Calculated properties

[LDA (VWN)] tetragonal Bi2O2Te (space group #139), +0.8% biaxial strain in the (110) plane: DOS near EF (about ±0.2 eV) = 0.073 states/eV per atom
[DFT-PBEsol] monoclinic calcium vanadium oxide Ca5VO6 (space group #12), +2% uniaxial strain along [010] (remark: not the ground state): maximum site-projected spin moment = 2.246 μB, strain energy = 3.012 meV/atom, axial stress under uniaxial loading (tensile positive) = 3.780 GPa
[DFT-HSE06] orthorhombic Ca-Ag compound CaAg (space group #63): lowest zone-center optical phonon frequency (negative if imaginary) = 72.37 cm-1
[DFT (LDA)] hexagonal La-Cu-Ga compound LaCu2Ga3 (space group #191): calculated band gap = 0.00 eV
[DFT-r2SCAN] rhombohedral rubidium potassium lanthanum bromide RbK2LaBr6 (space group #146), -1% biaxial strain in the (0001) plane: a-axis length = 8.135 Å, c-axis length = 21.74 Å, ρ_calc = 3.127 g/cm^3, average nearest-neighbor distance = 3.057 Å, smallest first-neighbour distance of rubidium = 3.351 Å, longest Rb bond length in the first coordination shell = 3.490 Å
[DFT-HSE06] tetragonal Hf-Zn compound HfZn (space group #129): calculated band gap = 0.00 eV
[DFT-r2SCAN] Be2LiGaSe4 (space group I-42m): heat of formation = -0.96 eV atom⁻¹
[DFT-PBEsol] Ta2CuAl5 (space group P4/mmm): bulk elastic modulus = 141 GPa
[DFT-HSE06] orthorhombic Ti-V-Ga compound TiV2Ga3 (space group #65), +2.4% uniaxial strain along [010], other dimensions held: lowest zone-center optical phonon frequency (negative if imaginary) = 170.8 cm-1
[SCAN] orthorhombic Nb-Ru-Ir-Co compound NbRuIrCo (space group #47): DOS near EF (about ±0.2 eV) = 0.760 states/eV per atom, average electron speed at the Fermi level = 4.214 10⁵ m/s
[MACE-MPA-0 (machine-learned potential)] orthorhombic Sr2Ru4Si2AsP (space group #38), -2% uniaxial strain along [010]: strain energy = 5.436 meV/atom, axial stress under uniaxial loading (tensile positive) = -4.696 GPa
[DFT-PBEsol] orthorhombic iridium germanide IrGe2 (space group #58) (remark: without LO-TO splitting): top zone-centre optical mode = 270 cm-1
[EAM (force field)] Mo3CuAl2 (space group P2/m) (remark: without LO-TO splitting): top zone-centre optical mode = 275 cm-1
[DFT-PBEsol] ScSe (space group P63/mmc): volume = 19.9 A^3/atom; vs experiment: ScSe (Fm-3m): volume 20.09 Å³/atom (diffraction)
[HSE12s] monoclinic tantalum silicide Ta5Si (space group #10) (remark: doubtful): volume = 17.2 A^3/atom
[DFT-r2SCAN] ε-Au3In (remark: doubtful: the k-mesh, or the interpolation on it, may be too coarse): a-axis length = 4.693 Å, unit-cell parameter b = 6.021 Å, c-axis length = 5.211 Å, average nearest-neighbor distance = 2.912 Å, smallest first-neighbour distance of gold = 2.911 Å, longest Au bond length in the first coordination shell = 3.035 Å; vs experiment: a = 4.746, b = 5.864, c = 5.168 Å (diffraction, on the paper's own axes)
[CHGNet 0.3.0 (machine-learned potential)] orthorhombic Re-Pt compound RePt2 (space group #63) (remark: doubtful: it relaxed to a cell whose proportions differ from the given one's by over 8%): lowest zone-center optical phonon frequency (negative if imaginary) = 67.69 cm-1
[MACE-MPA-0 (machine-learned potential)] trigonal HfSi2C3 (space group #156): heat of formation = -0.13 eV atom⁻¹
[DFT-HSE06] tetragonal BaSrCa2Sb2O (space group #107): calculated minimum direct band gap = 1.240 eV
[DFT-r2SCAN] monoclinic cesium potassium lead oxide CsKPb2O3 (space group #5): volume = 24.7 A^3/atom
[PBEsol+U] orthorhombic Cu2MnSiSe2Te2 (space group #42): average electron effective mass = 0.11 m_0
[DFT-HSE06] cubic K2TiTeO6 (space group #225), on the lattice of K2HfTeO6: calculated minimum direct band gap = 2.356 eV
[DFT-PBEsol] orthorhombic ordered AlP0.5Sb0.5 (space group #26), +2.4% uniaxial strain along [001], other dimensions held: lowest zone-center optical phonon frequency (negative if imaginary) = 53.10 cm-1
[SevenNet-0 (machine-learned potential)] cubic niobium carbide NbC (space group #221) (remark: without LO-TO splitting): top zone-centre optical mode = 506 cm-1